DFT-r2SCAN run on monoclinic F5MnSc [C2/c, monoclinic], substitutional Sb on the Mn site, sublattice concentration 1/4 finished: computed widest gap near the Fermi level = 1.202 eV, computed gap between filled and empty levels = 1.202 eV
GW (G₀W₀@r2SCAN) run on CaIrO3-type magnesium metagermanate, substitutional Nb on the Ge site, sublattice concentration 1/6 finished: computed widest gap near the Fermi level = 2.514 eV, computed gap between filled and empty levels = 2.043 eV; vs measured: undoped MgGeO3 (Pbca): optical gap = 5.68 eV (polycrystal, 295 K, diffuse reflectance)
GW (G₀W₀@r2SCAN) run on monoclinic Cd3Se4Zn [Pm, monoclinic] finished: computed widest gap near the Fermi level = 1.441 eV, computed gap between filled and empty levels = 1.441 eV
RS-DDH run on orthorhombic CdMg2Se5Zn2 [Imm2, orthorhombic], substitutional Sb on the Se site (next to 3 Mg and 1 Zn), Sb doping level: 5% (remark: doubtful) finished: computed widest gap near the Fermi level = 1.394 eV
DD-RSH-CAM run on tetragonal magnesium tantalate [P4_2/mnm, tetragonal], substitutional Ru on the Ta site, sublattice concentration 1/8 finished: computed widest gap near the Fermi level = 3.817 eV, computed gap between filled and empty levels = 3.817 eV, net spin moment of the cell = 3 μB, largest spin moment on one atom = 2.038 μB; vs measured: MgTa2O6 (P42/mnm): optical gap = 4.28 eV (at an unstated temperature, from the absorption edge in transmission, on a single crystal)
DD-RSH-CAM run on monoclinic CdMgS3Zn [Cm, monoclinic] finished: computed widest gap near the Fermi level = 3.819 eV, computed gap between filled and empty levels = 3.819 eV
DFT-HSE06 run on Ge5S2Se2Te [R3m] finished: computed widest gap near the Fermi level = 0.481 eV, computed gap between filled and empty levels = 0.481 eV
LC-ωPBE run on double perovskite strontium aluminum niobate finished: computed widest gap near the Fermi level = 10.20 eV, computed gap between filled and empty levels = 10.20 eV
DFT-PBEsol run on orthorhombic ClH2LuO2 [Pnma, orthorhombic], substitutional N on the O site (site 2 of 2), N doping level: 6.25% finished: computed widest gap near the Fermi level = 3.220 eV, computed gap between filled and empty levels = 0.860 eV
DFT-HSE06 run on calcite calcium carbonate, substitutional S on the O site, sublattice concentration 1/24 finished: computed widest gap near the Fermi level = 5.709 eV, computed gap between filled and empty levels = 5.709 eV
DFT-HSE06 run on monoclinic MgSSeZn [Cm, monoclinic], substitutional Al on the Zn site (site 1 of 3), sublattice concentration 1/9 finished: computed widest gap near the Fermi level = 3.071 eV, computed gap between filled and empty levels = 0.000 eV
DFT-HSE06 run on monoclinic Ga2In3N8Sc3 [C2/m, monoclinic], neutral In-on-Sc antisite defect (site 2 of 2), calculated in a cell of 48 atoms finished: computed widest gap near the Fermi level = 2.436 eV, computed gap between filled and empty levels = 2.436 eV
DFT-HSE06 run on PbSnTe2 [R3m], neutral Sn-on-Pb antisite, 28-atom cell finished: computed widest gap near the Fermi level = 0.787 eV, computed gap between filled and empty levels = 0.787 eV
DFT-HSE06 run on BeCu2SnSe4 [I-4], Pt substituting for Cu (site 1 of 2), 1 in 8 finished: computed widest gap near the Fermi level = 0.229 eV, computed gap between filled and empty levels = 0.000 eV
rMGGAC run on rhombohedral CdGaSbTe [R3m, rhombohedral], substitutional Sn on the Ga site, sublattice concentration 1/7 finished: computed widest gap near the Fermi level = 0.995 eV, computed gap between filled and empty levels = 0.000 eV
TASK run on InAlPSb [Cc] finished: computed widest gap near the Fermi level = 1.876 eV, computed gap between filled and empty levels = 1.876 eV
GW (G₀W₀@r2SCAN) run on orthorhombic BiFS [Pnma, orthorhombic], substitutional Sn on the Bi site, sublattice concentration 1/8 finished: computed widest gap near the Fermi level = 0.907 eV, computed gap between filled and empty levels = 0.678 eV
DFT-HSE06 run on hexagonal InMo3S3 [P6_3/m, hexagonal], neutral Mo-on-In antisite defect, calculated in a cell of 28 atoms finished: computed widest gap near the Fermi level = 0.443 eV, computed gap between filled and empty levels = 0.443 eV, net spin moment of the cell = 5 μB, largest spin moment on one atom = 3.053 μB
DFT-HSE06 run on OsSbTe [P21/c], Ru substituting for Os, 1 in 16 finished: computed widest gap near the Fermi level = 1.433 eV, computed gap between filled and empty levels = 1.433 eV
DFT-HSE06 run on Pb4S3Te [Pm], neutral Te interstitial, 32-atom cell finished: computed widest gap near the Fermi level = 0.844 eV, computed gap between filled and empty levels = 0.844 eV
HSE06+D3(BJ) run on monoclinic SSe2 [C2, monoclinic], substitutional I on the S site, sublattice concentration 1/18 finished: computed widest gap near the Fermi level = 1.241 eV, computed gap between filled and empty levels = 0.000 eV
BLYP run on tetragonal AlO2SY [P4mm, tetragonal] finished: computed widest gap near the Fermi level = 3.474 eV, computed gap between filled and empty levels = 3.474 eV
DFT-HSE06 run on orthorhombic Cd2Se3Zn [Imm2, orthorhombic], substitutional Cu on the Cd site, sublattice concentration 1/10 finished: computed widest gap near the Fermi level = 1.491 eV, computed gap between filled and empty levels = 0.000 eV; vs measured: undoped Cd2Se3Zn (alloy, P63mc): band gap = 1.99 eV (295 K, photoluminescence)
HISS run on orthorhombic AgCu2PS4 [Pmn2_1, orthorhombic], substitutional Pt on the Cu site, sublattice concentration 1/8 (remark: doubtful) finished: computed widest gap near the Fermi level = 1.761 eV
PBE0 run on Hg2Zn3S3Se2 [R3m] finished: computed widest gap near the Fermi level = 1.522 eV, computed gap between filled and empty levels = 1.522 eV
rSCAN run on orthorhombic Mg2Pb4S5Se [Pmm2, orthorhombic] finished: computed widest gap near the Fermi level = 0.886 eV, computed gap between filled and empty levels = 0.886 eV
r2SCAN+rVV10 run on monoclinic hafnium trisulfide [P2_1/m, monoclinic] finished: computed widest gap near the Fermi level = 1.424 eV, computed gap between filled and empty levels = 1.424 eV; vs measured: optical gap = 2.8 eV (ZrSe3 type, optical absorption)
DD-RSH-CAM run on rhombohedral Bi2GeTe4 [R-3m, rhombohedral], substitutional Pd on the Ge site, sublattice concentration 1/4 (remark: doubtful) finished: computed widest gap near the Fermi level = 0.273 eV; vs measured: undoped Bi2GeTe4 (R-3m): band gap = 0.2 eV (0 K)
DD-RSH-CAM run on monoclinic Al6As2P3Sb [Pm, monoclinic], substitutional Pb on the Al site (site 6 of 6), sublattice concentration 1/12 (remark: doubtful: a missing or small moment may come from starting with too little spin, or none) finished: computed widest gap near the Fermi level = 0.249 eV, computed gap between filled and empty levels = 0.000 eV, net spin moment of the cell = 0.000 μB, largest spin moment on one atom = 0.000 μB
r2SCAN+D3(BJ) run on triclinic KO4S [P-1, triclinic], neutral K monovacancy, calculated in a cell of 24 atoms finished: computed widest gap near the Fermi level = 4.069 eV, computed gap between filled and empty levels = 0.586 eV
DFT (LDA) run on ferroelectric LiNbO3 [R3c], K substituting for Li, 1 in 8 finished: computed widest gap near the Fermi level = 3.132 eV, computed gap between filled and empty levels = 3.132 eV; vs measured: undoped LiNbO3 (R3c): band gap = 4.0 eV (approximate value)
r2SCAN+rVV10 run on rhombohedral Al2As5Ga4P [R3, rhombohedral] finished: computed widest gap near the Fermi level = 1.314 eV, computed gap between filled and empty levels = 1.314 eV